DFT results

Task: estimate the PBEsol result for C2Si3 (space group Imma) (at 1.5 GPa).
Answer: volume 12.0 Å³ per atom

Task: estimate the HSE06 result for HfZr2Pt4Ge2Si2 (space group Immm).
Answer: volume 16.5 Å³ per atom

Task: estimate the WC result for Ag4InBi (space group F-43m).
Answer: volume 20.2 Å³ per atom

Q: What does mBEEF give for Ni2B (dinickel boride) (space group I4/mcm) (+1% strain applied along the [001] axis)?
A: The volume is 8.5 Å³ per atom.
Experimentally, unstrained Ni2B (I4/mcm) has a volume of 8.82 Å³/atom (diffraction).

Q: What does r2SCAN give for Nb3B4 (space group Immm) (+2.4% biaxial strain in the (010) plane)?
A: The volume is 10.8 Å³ per atom.
Experiment gives unstrained Nb3B4 (Immm) a volume of 10.97 Å³/atom (diffraction).

Q: What does PBEsol give for HfTi2Pt4Sb4 (space group Ama2)?
A: The volume is 21.5 Å³ per atom.

Q: What does EAM (force field) give for Ti2Mg5 (space group R-3m)?
A: The volume is 21.1 Å³ per atom.

Q: What does PET-OMat-S (machine-learned potential) give for La2Pd3Au4 (space group Fmmm) (-2% biaxial strain in the (100) plane)?
A: The volume is 19.9 Å³ per atom.

Q: What does MACE-MPA-0 (machine-learned potential) give for Nb2Os3Co (space group R-3m)?
A: The volume is 15.2 Å³ per atom.

Q: What does TM give for Sc2PSb (space group P63/mmc)?
A: The volume is 21.4 Å³ per atom.

Task: estimate the PBEsol result for BaAl4 (space group I4/mmm).
Answer: volume 22.9 Å³ per atom

Q: What does HSEsol give for Sc2GaSb (space group Cmcm) (-2.4% strain applied along the [001] axis)?
A: The volume is 21.9 Å³ per atom.

Task: estimate the LDA result for Mg2PdAl (space group P4/mmm) (-2.4% strain applied along the [100] axis).
Answer: volume 16.3 Å³ per atom

Q: What does TM give for pyrite-type plumbic oxide (+4.5% strain applied along the [001] axis)?
A: The volume is 13.3 Å³ per atom.
Experimentally, unstrained PbO2 (P42/mnm) has a volume of 13.88 Å³/atom (diffraction).

Task: estimate the MACE-MPA-0 (machine-learned potential) result for TiMnFeGa (space group P-43m).
Answer: volume 13.0 Å³ per atom

Q: What does SevenNet-l3i5 (machine-learned potential) give for BaAsF (space group Cmcm) (remark: doubtful: it relaxed to a cell whose proportions differ from the given one's by over 8%)?
A: The volume is 24.1 Å³ per atom.

Q: What does MACE-MPA-0 (machine-learned potential) give for Zr2Sn2S7Se (space group Cm)?
A: The volume is 24.6 Å³ per atom.

Task: estimate the PET-OMat-S (machine-learned potential) result for CrRePt6 (space group P4/mmm).
Answer: volume 15.3 Å³ per atom

Q: What does PBEsol give for WMo3N4 (space group C2/m) (-1% strain applied along the [001] axis)?
A: The volume is 9.8 Å³ per atom.

Task: estimate the LDA result for MnFe2Ni (space group P4/mmm) (remark: doubtful).
Answer: volume 10.0 Å³ per atom

Task: estimate the LDA result for TlCrF6 (space group R-3) ((0001) biaxial strain, ε = -0.75%).
Answer: volume 12.3 Å³ per atom

Q: What does HSE06 give for HgZn4S3Se2 (space group Imm2) ((100) biaxial strain, ε = -1.2%)?
A: The volume is 22.0 Å³ per atom.

Q: What does PET-OMat-S (machine-learned potential) give for Cu3Co4Ru (space group Cm)?
A: The volume is 11.7 Å³ per atom.

Task: estimate the SCAN+rVV10 result for Pd3In (space group Pm-3m) ((110) biaxial strain, ε = +3.6%).
Answer: volume 16.3 Å³ per atom